First-principles data

At the r²SCAN level, BiIn2LaO6 (space group #31) (-1% biaxial strain in the (010) plane) shows a lowest photon energy hν with α ≥ 10 μm⁻¹ of 3.883 eV, a R at 589 nm of 16.20 %, a real part of the complex refractive index at 589 nm of 2.347, an absorption index k at 589 nm of 0.000, a real part of the complex refractive index at 193 nm of 2.316 and an absorption index k at 193 nm of 1.399.
According to HSE, TbMnSb2 (space group P4/nmm) (+1.2% biaxial strain in the (001) plane) has a D(E) averaged from about 0.2 eV below to about 0.2 eV above EF of 0.359 states/eV per atom, a spin polarization ratio near the Fermi energy of 27.99 % and a largest local spin magnetic moment μ_spin of 6.160 Bohr magnetons.
At the vdW-DF-cx level, LiNbCl6 (space group R-3) shows a volume per atom of 22.7 Å³/atom.
According to GGA-PBEsol, Co3Pt5 (space group #65) (spins ferromagnetic) has a volume per atom of 13.5 Å³/atom.
According to r²SCAN, LiNbO3-type MgO3Ti (space group #161) (+2.25% uniaxial strain along [1-100], other dimensions held) (remark: doubtful) has a conduction-band effective mass of 2.07 mₑ.
At the GGA-PBEsol level, NW (space group #216) shows a D_calc of 13.26 g/cm³, an average nearest-neighbor distance of 2.004 Å, a lattice constant a of 4.628 Å and a minimum pair distance r_min around W sites of 2.004 Å. Experiment gives NW (hexagonal, P-6m2) a density of 15940 kg/m³.
According to r²SCAN, Sn3Y5 (space group #193) has an enthalpy of formation of -0.89 eV atom⁻¹. In the lab, it shows a formation enthalpy of -582.4 kJ/mol (calorimetry).
At the HSE level, MgPb3S4 (space group #12) (-1% biaxial strain in the (001) plane) shows a conduction-band effective mass of 0.25 mₑ.
At the GW (G₀W₀@PBEsol) level, SrYF5 (space group P4/mmm) shows a theoretical band gap of 9.87 eV.
According to GGA-PBEsol, GeHfLiRh (space group #216) has a Voigt–Reuss–Hill shear modulus of 72.46 GPa, an E_VRH of 187.9 GPa, an elastic constant C11 of 209.4 GPa, an elastic constant C12 of 126.8 GPa and an elastic constant C44 of 105.5 GPa.
According to r²SCAN, ScGa (space group Pnma) has an elastic Debye temperature θD of 416.0 K.
According to r²SCAN+SOC, Bi5InSr2 (space group #139) (started as I4/mmm) has an enthalpy of formation of -0.49 eV atom⁻¹.
According to HSE, Hf2ReS3Se3 (space group #8) (remark: doubtful: it includes the strain energy of another functional's geometry) has an enthalpy of formation of -1.07 eV atom⁻¹.
At the r²SCAN level, Ag2O3Si (space group #19) (+1.6% uniaxial strain along [010], other dimensions held) shows an average nearest-neighbor distance of 1.827 Å, a d_min(Ag–first shell) of 2.152 Å and a maximum distance from Ag to its first-shell neighbors of 2.929 Å.
At the vdW-DF2 level, CaO6W2 (space group #162) (remark: doubtful: it relaxed to a cell whose proportions differ from the given one's by over 8%) shows a R at 589 nm of 11.43 %, a real part of the complex refractive index at 589 nm of 2.021, an absorption index k at 589 nm of 0.003, a real part of the complex refractive index at 193 nm of 1.695 and an absorption index k at 193 nm of 0.499.
At the MS2 level, LiNaS4Sc2 (space group #156) (-4.5% biaxial strain in the (0001) plane) shows a conduction-band effective mass of 0.71 mₑ.
At the PET-OMat-S (machine-learned potential) level, IrTiV3Zr (space group #160) shows a Voigt–Reuss–Hill shear modulus of 52.94 GPa, an E_VRH of 143.9 GPa, an elastic constant C11 of 224.7 GPa, an elastic constant C12 of 129.8 GPa, an elastic constant C13 of 141.3 GPa and an elastic constant C33 of 271.8 GPa.
According to HSE06+D3, bcc F6S (at 8 GPa) (remark: doubtful: the pseudopotential, basis or grid may have caused an error) has a lattice constant a of 5.329 Å and a D_calc of 3.206 g/cm³. When F6S (Im-3m) at ambient pressure is measured, a = 5.89 Å (190 K, neutron powder diffraction). When F6S (phase not stated) at ambient pressure is measured, the density is 2.863 g/cm³ (77.95 K).
At the HISS level, AuScSe2 (space group #166) shows a theoretical minimum vertical band gap of 2.346 eV.
At the GAM level, C2Cl16Si6 (space group P-1) (at 4.5 GPa) (remark: doubtful) shows a mh* (harmonic average over directions) of 2.600 mₑ.
According to HSE12s, Ni2Te6V (space group #12) (at 3 GPa) has a theoretical band gap of 0.00 eV.
At the HSE level, Cd3Ga3Ge2Pt (space group #189) (at 9 GPa) (remark: doubtful) shows a D(E) averaged from about 0.2 eV below to about 0.2 eV above EF of 0.240 states/eV per atom.
At the GGA-PBEsol level, OSc2Zn (space group #166) (on the lattice of MgSc2O) shows a bulk modulus B0 of 54 GPa.
According to r²SCAN, BiHfMg2O6 (space group #146) (-1.2% biaxial strain in the (0001) plane) has a (0001) out-of-plane strain of 1.001 %.